Simulation summary

HSE run on CsCaSbCl6 (space group P312), +1% biaxial strain in the (0001) plane finished: calculated direct band gap = 4.454 eV, median energy of optical excitations = 9.102 eV, E_strain = 0.542 meV atom⁻¹, mean in-plane stress (negative in compression) = 0.274 GPa
AK13 run on AgCa₂GaTe₄ (space group I4̄2m, No. 121) finished: calculated direct band gap = 2.179 eV
rev-vdW-DF2 run on PbSnSe₂ (space group Amm2, No. 38) finished: calculated direct band gap = 0.508 eV
HSE06+D3(BJ) run on Ga₄TeSe₃ (space group Cm, No. 8), uniaxial ε_[010] = +2.4%, ε⊥ = 0 finished: calculated direct band gap = 1.348 eV
TPSSh run on Al₂SbAsS₆Se₂ (space group P1, No. 1) finished: calculated direct band gap = 2.512 eV
HSE run on Cu₄Al₂InBS₈ (space group C2, No. 5), -0.5% isotropic strain within the (001) plane finished: calculated direct band gap = 2.682 eV
GGA-PBEsol run on α-zinc pyrovanadate, 3 GPa finished: calculated direct band gap = 2.388 eV
GGA-PBEsol run on NaCl-type barium sulphide finished: calculated direct band gap = 2.130 eV; vs experiment: smallest direct gap 3.94 eV (NaCl type, single crystal, 2 K, direct gap at X point)
HSE run on Rb₃TcO₄ (space group I4̄2m, No. 121), under uniaxial strain of +1% in the [100] direction finished: calculated direct band gap = 2.611 eV, E_strain = 0.268 meV atom⁻¹, uniaxial stress (+ tensile, − compressive) = 0.437 GPa
HSE run on In2GaBAs4 (space group I-42m) finished: calculated direct band gap = 0.660 eV
ωB97X run on C2H6Cd (space group P21/c) finished: calculated direct band gap = 9.695 eV
HSE run on LuSiNO₂ (space group Imma, No. 74), in the LuTiNO₂ lattice finished: calculated direct band gap = 2.636 eV, median energy of optical excitations = 8.850 eV
revTPSS run on F (fluorine) (space group I4/m, No. 87), 2 GPa finished: calculated direct band gap = 3.329 eV
HSE12 run on BaPbAl₄Se₄Te₄ (space group C222, No. 21) finished: calculated direct band gap = 3.025 eV, median energy of optical excitations = 5.712 eV
DD-r2SCANH run on Cu₂O (dicopper oxide) (space group Pn3̄m, No. 224) finished: calculated direct band gap = 1.796 eV; vs experiment: band gap 2.17 eV (300 K, direct)
B3PW91 run on C₆Br₆ (space group P2₁/c, No. 14) finished: calculated direct band gap = 4.053 eV
GGA-PBEsol run on K₃BP₂ (space group C2/c, No. 15) finished: calculated direct band gap = 1.893 eV
r²SCAN run on cubic BaZrO3 (space group Pm-3m), -1% biaxial strain in the (110) plane finished: calculated direct band gap = 3.904 eV; vs experiment: unstrained BaZrO3 (cubic perovskite, Pm-3m): smallest direct gap 4.86 eV (UV-visible transmittance)
r²SCAN run on NaLiGeTeO6 (space group R3), -1% biaxial strain in the (0001) plane finished: calculated direct band gap = 4.298 eV
DSH run on TiSHI (space group R3m, No. 160) finished: calculated direct band gap = 2.275 eV, median energy of optical excitations = 4.623 eV
GW (G₀W₀@PBEsol) run on TlCu₇O₄ (space group C2/m, No. 12) finished: calculated direct band gap = 0.768 eV
HLE17 run on CdAs₂ (cadmium diarsenide) (space group I4₁22, No. 98), +1.6% (100) biaxial strain, out-of-plane dimension fixed finished: calculated direct band gap = 1.030 eV
r²SCAN run on Li₂NaTaSe₂S₂ (space group Fmm2, No. 42) finished: calculated direct band gap = 2.929 eV
HSE run on Lu₃CuSiSe₇ (space group P6₃, No. 173) finished: calculated direct band gap = 2.524 eV
M06-SX run on CuInSi2O6 (space group R3) finished: calculated direct band gap = 3.193 eV
TPSSh run on C₆H₇FO₃ (space group P1, No. 1) finished: calculated direct band gap = 6.448 eV
CAM-B3LYP run on Sr₄Li₃AgTe₄F₄ (space group I4̄2m, No. 121), under uniaxial strain of -1% in the [110] direction finished: calculated direct band gap = 6.130 eV
M06-HF run on ZnPb3Se2Te2 (space group Cmmm) (remark: doubtful: the step to a band edge, which was taken from another method's bands, may not hold here) finished: calculated direct band gap = 5.688 eV
DSH run on fergusonite LaNbO4 (space group C2/c), +2.25% shear strain between [100] and [010] finished: calculated direct band gap = 6.775 eV; vs experiment: LaNbO4 (C2/c): optical gap 4.35 eV (from a fit that allows for excitons, at an unstated temperature, by diffuse reflectance, on a powder)
HSE run on Pb₅HgSe₆ (space group C2/m, No. 12) finished: calculated direct band gap = 1.242 eV
GLLB-SC run on BaSrPCl (space group R3m, No. 160) finished: calculated direct band gap = 3.262 eV
HSE run on Ge₃Bi₂Te₆ (space group R3̄m, No. 166), sheared by +3.6% between the [11̄00] and [0001] axes finished: calculated direct band gap = 1.011 eV; vs experiment: unstrained Ge3Bi2Te6 (R-3m): band gap 0.24 eV (0 K)